{"compound": "trigonal W₂Ge", "space_group": "P-31m", "method": "TM", "near-Fermi-level density of states (DOS, window half-width ≈ 0.2 eV) [states/eV per atom]": 0.515}
{"compound": "tetragonal ordered MnSe₀.₂Te₀.₈", "space_group": "I-4m2", "system": "non-spin-polarized", "method": "LDA", "near-Fermi-level density of states (DOS, window half-width ≈ 0.4 eV) [states/eV per atom]": 1.879}
{"compound": "hexagonal Ga₂Mo₂C", "space_group": "P6₃/mmc", "method": "PBEsol+DMFT", "largest long-lived d-shell local moment in the paramagnetic state [μB]": 0.000, "max. instantaneous d moment [μB]": 1.739, "quasiparticle mass enhancement": 1.089}
{"compound": "triclinic Ti₁₀ON", "space_group": "P-1", "system": "under uniaxial strain of +2% in the [001] direction, other dimensions fixed", "method": "HSE06", "calculated bandgap [eV]": 0.00}
{"compound": "rhombohedral Fe₃Y", "space_group": "R-3m", "experiment": "ordered moment = 1.77 μB (polycrystal, for Fe, 2 K, mean over Fe sites)", "method": "SCAN", "near-Fermi-level density of states (DOS, window half-width ≈ 0.4 eV) [states/eV per atom]": 0.929, "spin polarization around the Fermi energy [%]": -64.08, "max. atomic spin moment m_s [μB]": 2.585}
{"compound": "tetragonal CuAuMn₂N", "space_group": "P4/mmm", "method": "PET-OMat-S (machine-learned potential)", "atomic volume [Å³ per atom]": 12.4}
{"compound": "Fe4Ni2InGa", "space_group": "P-4m2", "method": "r2SCAN", "net spin moment [Bohr magnetons per atom]": 1.35}
{"compound": "hexagonal ZnCdMgSe₃", "space_group": "P6₃mc", "system": "at a pressure of 1.5 GPa", "method": "SCAN0", "calculated bandgap [eV]": 3.10}
{"compound": "monoclinic GaAu₂Se₃", "space_group": "Cc", "system": "fixed Au₂GaTe₃ cell", "method": "PBEsol", "near-Fermi-level density of states (DOS, window half-width ≈ 0.4 eV) [states/eV per atom]": 0.494}
{"compound": "K2Ti4O9", "space_group": "C2/m", "system": "at 12 GPa", "method": "SevenNet-l3i5 (machine-learned potential)", "atomic volume [Å³ per atom]": 12.0}
{"compound": "tetragonal FeTa₂Si₂", "space_group": "P4/mbm", "system": "at a pressure of 4 GPa", "method": "PBEsol", "atomic volume [Å³ per atom]": 13.8}
{"compound": "monoclinic VPbO₃", "space_group": "P2₁/m", "experiment": "VPbO3 (P4mm): volume = 13.45 Å³/atom (90 K, diffraction)", "method": "r2SCAN", "atomic volume [Å³ per atom]": 14.8}
{"compound": "tetragonal ordered PbZnSe₀.₅Te₁.₅", "space_group": "P-4m2", "method": "HSE06", "calculated direct gap E_g,dir [eV]": 1.423, "hole effective mass m_h* harmonically averaged over directions [m_0]": 0.430}
{"compound": "triclinic ordered MgSn₀.₇₅Ge₀.₂₅As₂", "space_group": "P1", "system": "uniaxial strain ε = +1% along [001]", "method": "r2SCAN", "atomic volume [Å³ per atom]": 27.0}
{"compound": "rhombohedral Zr₆HfN₇", "space_group": "R-3m", "method": "OFR2", "calculated bandgap [eV]": 0.00}
{"compound": "tetragonal Ni₂CoTa", "space_group": "I4/mmm", "method": "PBEsol", "near-Fermi-level density of states (DOS, window half-width ≈ 0.2 eV) [states/eV per atom]": 1.158, "mean carrier speed at the Fermi energy [10⁵ m/s]": 1.516, "relative energy E_rel (reference: Amm2 structure) [meV atom⁻¹]": 52.49}
{"compound": "tetragonal SnCo₂Fe", "space_group": "P4/mmm", "system": "(001) in-plane biaxial strain of +1.6%, no out-of-plane cell relaxation", "method": "PBEsol", "mean NN distance [angstrom]": 2.587, "min. Fe–1NN distance [angstrom]": 2.587, "maximum first-shell bond length around iron [angstrom]": 3.125}
{"compound": "rhombohedral C₃H₁₂AlN", "space_group": "R3m", "system": "at a pressure of 3 GPa", "method": "rVV10", "remark": "doubtful", "electron effective mass [m_0]": 1.86}
{"compound": "monoclinic Ta₂O₅", "space_group": "C2/m", "system": "uniaxial strain ε = +2.4% along [001]", "method": "r2SCAN", "remark": "doubtful: it relaxed to a cell whose proportions differ from the given one's by over 8%", "electron effective mass [m_0]": 0.76}
{"compound": "La2OSeF2", "space_group": "R-3m", "system": "at 4 GPa", "method": "r2SCAN", "electron effective mass [m_0]": 1.39}
{"compound": "rhombohedral PtSnHfSe₆", "space_group": "R3", "method": "LDA", "calculated bandgap [eV]": 0.73}
{"compound": "rhombohedral CuAuO₂", "space_group": "R-3m", "method": "r2SCAN", "atomic volume [Å³ per atom]": 14.2}
{"compound": "monoclinic Hf₂N₂O", "space_group": "C2/m", "system": "biaxial ε_∥ = +1%, (001) plane", "method": "HSE06@PBE", "calculated direct gap E_g,dir [eV]": 3.566}
{"compound": "hexagonal PdNiSrSi", "space_group": "P6₃mc", "method": "HSE06", "calculated bandgap [eV]": 0.00}